Simulation summary

O1-NiO2 in P-3m1, #164, Ir dopant on a Ni site (IrNi), 1/9 substitution; rev-vdW-DF2; calculated widest gap near the Fermi level 0.235 eV; calculated gap between filled and empty levels 0.000 eV
CaTlI3, Pb dopant on a Tl site (PbTl) in a sheet, 1/6 substitution; HSE12; calculated widest gap near the Fermi level 2.185 eV; calculated gap between filled and empty levels 1.918 eV; net spin moment of the cell 1 μB; largest spin moment on one atom 0.460 μB
Y3InO6 in R-3, #148, Ti dopant on an Y site (TiY), 1/12 substitution; HISS (remark: doubtful); calculated widest gap near the Fermi level 3.808 eV; vs measured: Y1.5In0.5O3 (alloy, Ia-3): band gap = 4.7 eV (film, UV-vis transmission)
Mg3MnN3 in Cmcm, #63, neutral Mn monovacancy (VMn), simulation box of 28 atoms; HSE06 (remark: doubtful); calculated widest gap near the Fermi level 1.521 eV
CaB2N3H13 in P21/c; rVV10; calculated widest gap near the Fermi level 4.487 eV; calculated gap between filled and empty levels 4.487 eV
ordered Sc0.625In0.25Ga0.125N in Cm, #8; HLE16; calculated widest gap near the Fermi level 1.482 eV; calculated gap between filled and empty levels 1.482 eV
La2NiZnO6 in C2/m, #12; HSE06; calculated widest gap near the Fermi level 2.059 eV; calculated gap between filled and empty levels 2.059 eV
Cu2GaAlTe4 in I-4, Hg substituting for Ga, 1 in 4; GGA-PBEsol; calculated widest gap near the Fermi level 0.493 eV; calculated gap between filled and empty levels 0.000 eV; vs measured: Cu2GaAlTe4 (alloy, I-42d): band gap = 1.65 eV (film, optical absorption)
ordered Mg0.25Cd0.75S0.5Se0.5 in Amm2, #38, neutral S monovacancy (VS) (next to 2 Cd and 2 Mg), simulation box of 32 atoms; DD-RSH-CAM; calculated widest gap near the Fermi level 2.647 eV; calculated gap between filled and empty levels 2.647 eV
CsCaMnCl6 in C2, #5; AM05 (remark: doubtful); calculated widest gap near the Fermi level 0.991 eV
Zn6S5Te in C2, #5; optPBE-vdW; calculated widest gap near the Fermi level 1.670 eV; calculated gap between filled and empty levels 1.670 eV
ZrTiSnS6 in P3m1; HSE06+D3(BJ); calculated widest gap near the Fermi level 1.046 eV; calculated gap between filled and empty levels 1.046 eV
RbRuCl6 in R-3m, Br substituting for Cl, 1 in 24; GW (G0W0 from r²SCAN); calculated widest gap near the Fermi level 2.486 eV; calculated gap between filled and empty levels 2.486 eV
Ba2LaTaO6 in R-3, #148, Sc dopant on a La site (ScLa), 1/4 substitution; r²SCAN+rVV10; calculated widest gap near the Fermi level 3.721 eV; calculated gap between filled and empty levels 3.721 eV
Pb5Sn3SSe7 in Pm, neutral Sn interstitial, 32-atom cell; LDA; calculated widest gap near the Fermi level 0.397 eV; calculated gap between filled and empty levels 0.000 eV
ordered Mg0.5Cd0.25Zn0.25O in P4/mmm, #123, neutral Cd monovacancy (VCd), simulation box of 32 atoms; LDA (remark: doubtful: the moment doesn't fit the electron count, so bands are partly filled on this k-mesh); calculated widest gap near the Fermi level 1.042 eV; calculated gap between filled and empty levels 0.000 eV
delafossite YCuO2 in R-3m, #166, Ta dopant on an Y site (TaY), 1/7 substitution; DD-r²SCANH (remark: doubtful: the moment doesn't fit the electron count, so bands are partly filled on this k-mesh); calculated widest gap near the Fermi level 2.085 eV; calculated gap between filled and empty levels 0.000 eV; net spin moment of the cell 1.25 μB; largest spin moment on one atom 0.816 μB; vs measured: undoped YCuO2 (phase not stated): optical gap = 3.5 eV
ordered In0.6Al0.4P0.8Sb0.2 in Cm, #8, neutral In monovacancy (VIn) (site 3 of 3), simulation box of 30 atoms; RS-DDH (remark: doubtful); calculated widest gap near the Fermi level 0.562 eV; net spin moment of the cell 1 μB
CuBC4N4 in P-43m, #215, Zr dopant on a Cu site (ZrCu), 1/4 substitution; optPBE-vdW; calculated widest gap near the Fermi level 1.673 eV; calculated gap between filled and empty levels 0.000 eV
Li2SrSnSe4 in I-42m; mTASK; calculated widest gap near the Fermi level 2.896 eV; calculated gap between filled and empty levels 2.896 eV
K2NiF4-type Ca2SiO4, Pt dopant on a Ca site (PtCa), 1/10 substitution; HSE06 (remark: doubtful); calculated widest gap near the Fermi level 2.569 eV
LiYPo2 in R-3m; HSE06; calculated widest gap near the Fermi level 1.410 eV; calculated gap between filled and empty levels 1.410 eV
Cd3Ga2GeO8 in Cm, #8, neutral Ga on the Cd site (GaCd) (site 1 of 3), simulation box of 28 atoms; GGA-PBEsol; calculated widest gap near the Fermi level 0.445 eV; calculated gap between filled and empty levels 0.000 eV
ordered Sn0.5GeSi1.5N4 in Imm2, #44, O dopant on a N site (ON) (next to 2 Ge and 2 Si), 1/16 substitution; HSE06; calculated widest gap near the Fermi level 3.344 eV; calculated gap between filled and empty levels 0.000 eV